Simulation summary

Task: estimate the r2SCAN meta-GGA result for Ga2AlB2P5 [R3m] (+1% uniaxial strain along [0001]).
Answer: volume 16.9 Å³/atom

Task: estimate the rigid-ion Morse (force field) result for LiNbO3-type ZnTiO3 [R3c] (+2.4% uniaxial strain along [0001]).
Answer: volume 10.2 Å³/atom

Q: What does r2SCAN meta-GGA give for Fe₂ZnAl [I4/mmm] (spin-restricted)?
A: The volume is 11.8 Å³/atom.

Task: estimate the PET-MAD-S 1.6 (machine-learned potential) result for La2GaAl2Sn [Ama2].
Answer: volume 25.6 Å³/atom

Task: estimate the PET-OMat-S (machine-learned potential) result for MnFe3P4 [Pmm2].
Answer: volume 11.5 Å³/atom

Task: estimate the Stillinger-Weber (force field) result for CdZn4SSe4 [I-4m2].
Answer: volume 23.1 Å³/atom

Q: What does DFT (PBEsol) give for Nb₅Mo₃ [P4/mmm] (under 10 GPa pressure)?
A: The volume is 15.9 Å³/atom.

Task: estimate the vdW-DF3-opt1 result for Sc₃RuIr₂Al₃ [P6̄2m] (uniaxial [0001] strain of -3.6%).
Answer: volume 16.2 Å³/atom

Q: What does MACE-MPA-0 (machine-learned potential) give for GeSe (germanium(II) selenide) [P6₃/mmc] ((101̄0)-plane biaxial strain: +2.4%)?
A: The volume is 23.7 Å³/atom.
Experiment gives unstrained GeSe (Pnma) a volume of 22.57 Å³/atom (diffraction).

Q: What does EAM (force field) give for Au9CuAg2 [Cmmm] (at 16 GPa)?
A: The volume is 15.2 Å³/atom.

Task: estimate the r2SCAN-L result for HfSiO4 [I41/amd].
Answer: volume 10.7 Å³/atom
As measured, it has a volume of 10.73 Å³/atom (diffraction).

Q: What does r2SCAN meta-GGA give for ordered Cd₀.₅Zn₀.₅Te [P4̄m2] (uniaxial [110] strain of +1%)?
A: The volume is 31.8 Å³/atom.